| formula | space group | case | functional | atomic volume [A^3/atom] | measured |
|---|---|---|---|---|---|
| BaCrSb2 | No. 139 | at p = 6 GPa | CHGNet 0.3.0 (machine-learned potential) | 26.5 | - |
| Cs2LiSbCl6 | No. 225 | at p = 4 GPa | DFT (PBE) | 26.3 | - |
| TaRhCo2 | No. 123 | - | SevenNet-0 (machine-learned potential) | 13.1 | - |
| Rb2InCuCl6 | No. 225 | (001) in-plane biaxial strain of -2.4% | PET-OMAD-S (machine-learned potential) | 24.5 | - |
| SnSi2Ge3 | C222 | - | revPBE | 24.9 | - |
| hexagonal close-packed Rh | - | at p = 4.5 GPa | AM05 | 13.2 | Rh (Fm-3m) at ambient pressure: volume = 13.75 Å³/atom (diffraction) |
| Ca2AuAs | Fm-3m | -1.5% biaxial strain in the (110) plane | DFT (PBEsol) | 22.4 | - |
| Cu6AlBi | No. 25 | - | DFT (r2SCAN) | 14.0 | - |
| In4PO4I | No. 12 | - | PET-OMAD-S (machine-learned potential) | 18.9 | - |
| MgHgIn4S8 | No. 216 | (110) in-plane biaxial strain of +3% | MACE-MPA-0 (machine-learned potential) | 24.3 | - |
| TaNbN | No. 8 | (001) in-plane biaxial strain of -1.6% | DFT (PBEsol) | 12.9 | - |
| SnHfO3 | R-3 | +1.5% biaxial strain in the (0001) plane | rev-vdW-DF2 | 17.4 | - |